Task: estimate the DFT-PBE result for a neutral S-site vacancy (4-fold site) in covellite CuS (space group P63/mmc, no. 194) (36-atom host supercell).
Answer: electronic density of states near the Fermi level (within about 0.4 eV) 0.398 states/eV per atom

Task: estimate the DFT (LDA) result for Cl substituting for S (site 2 of 7) in W4S7Te (space group P3m1) (1 in 21) (remark: doubtful).
Answer: net spin magnetic moment per cell 0.334 μ_B and max. atomic spin moment m_s 0.053 μ_B

Task: estimate the DFT-r2SCAN result for TaNb3V2N6 (space group P3m1, no. 156).
Answer: ΔH_f -1.32 eV/atom

Q: What does DFT-HSE06 give for a Bi dopant on a Si site (site 1 of 2) in ZrSi5N8 (space group I-4, no. 82) (1 out of 10) (remark: doubtful: a missing or small moment may come from starting with too little spin, or none)?
A: The calculated maximum bandgap in the neighbourhood of the Fermi energy is 2.267 eV, the calculated gap between the highest occupied and lowest unoccupied levels is 0.000 eV, the net spin magnetic moment per cell is 0.000 μ_B and the max. atomic spin moment m_s is 0.000 μ_B.

In the lab, GaAs (cubic, F-43m) shows an electron affinity of 4.07 eV.
Q: What does PBE0@PBE give for the (0001) surface of GaAs (space group R-3m, no. 166) (6.7-Å-thick slab)?
A: The conduction band minimum below the vacuum level is 3.20 eV.

Q: What does DFT-PBE give for the (100) surface of Mn2InB2 (space group Cmmm, no. 65) (4.3-Å-thick slab) (remark: doubtful)?
A: The electronic density of states near the Fermi level (within about 0.2 eV) is 1.436 states/eV per atom.

Task: estimate the MACE-MPA-0 (machine-learned potential) result for a Zr dopant on a W site in Hf2Nb3WN6 (space group P3m1, no. 156) (1 out of 4).
Answer: energy of substitution -3.81 eV

Task: estimate the DFT-PBE result for a freestanding sheet of In2Sb2Te3Se3.
Answer: ΔH_f -0.26 eV/atom

Task: estimate the SevenNet-l3i5 (machine-learned potential) result for KRbTa2O6 (space group C2/m, no. 12).
Answer: ΔH_f -2.64 eV/atom

Q: What does DFT (LDA) give for a neutral Cl vacancy (site 2 of 3) in Li6Cl5Br (space group P2/m) (24-atom cell, from the pure elements)?
A: The energy of formation is 5.00 eV.

Q: What does DFT (LDA) give for the (11-20) surface of delafossite CuInO2 (10.1-Å-thick slab)?
A: The conduction band minimum below the vacuum level is 4.98 eV.

Experiment gives HInO2 (Pmn21) an optical gap of 3.7 eV (at an unstated temperature, by diffuse reflectance, on a powder).
Task: estimate the revPBE result for a Zr dopant on an In site in HInO2 (space group Pmn21, no. 31) (1 out of 8).
Answer: calculated maximum bandgap in the neighbourhood of the Fermi energy 1.969 eV and calculated gap between the highest occupied and lowest unoccupied levels 0.000 eV

Task: estimate the DFT-PBEsol result for the (010) surface of Al5PAs3Sb (space group Cm, no. 8) (6.1-Å-thick slab).
Answer: ionization potential 5.26 eV

Q: What does DFT-PBEsol give for Hf2GeSiO8 (space group Imm2)?
A: The average electron effective mass is 0.41 m_0.

Task: estimate the DFT-PBEsol result for a neutral Sn vacancy (site 2 of 3) in GeSiCSn (space group P3m1) (36-atom cell).
Answer: avg. 1NN radial relaxation around the defect (+ outward, − inward) -0.126 Å and maximum host-atom displacement 2.276 Å

Task: estimate the DFT-PBEsol result for HfZr2Ti2N5 (space group C2/m, no. 12).
Answer: ΔH_f -1.88 eV/atom